DFT results

Compound & Space group & Theory & Remark & Theoretical electronic band gap [eV] & measured \\
\hline
TlBAs2 & I-42d, No. 122 & DFT-HSE06 & - & 0.61 & - \\
ZnCuPS4 & I-4, No. 82 & DFT-HSE06 & - & 3.16 & - \\
Ga3AsS3 & Amm2, No. 38 & DFT-HSE06 & - & 2.22 & - \\
NiGe2Se4 & P2/m, No. 10 & DFT-HSE06 & - & 1.28 & - \\
ZnLi4Si2 & R-3m, No. 166 & DFT (LDA) & - & 0.00 & - \\
Tl8Tm & I4/mmm, No. 139 & DFT-r2SCAN & 4f levels left out & 0.00 & - \\
SnPO3F & Cc, No. 9 & DD-r2SCANH with spin-orbit coupling & - & 6.92 & - \\
BiLiTe2 & R-3m, No. 166 & DFT-HSE06 & - & 1.59 & - \\
BaCN2 & I4/mcm & DFT-HSE06 & - & 3.86 & - \\
Tl2Si4O9 & P63/m, No. 176 & DFT-HSE06 & - & 4.40 & - \\
Li2BaGe & Pmmn & DFT-HSE06 & - & 0.00 & - \\
BiSnKAs2 & P3m1, No. 156 & DFT-HSE06 & - & 0.54 & - \\
NiMgTbH4 & P213, No. 198 & DFT-r2SCAN & 4f levels left out & 0.00 & - \\
Fe3Sc2Si5 & P4/mnc, No. 128 & DFT-r2SCAN & - & 0.00 & band gap = 0 eV (a metal, no gap) \\
wurtzite ZnS & - & DFT-HSE06 & - & 3.50 & band gap = 3.91 eV (2H, 2 K, gap at Gamma) \\
stannite-type CdCu2SiTe4 & - & HSE06 with spin-orbit coupling & - & 1.07 & - \\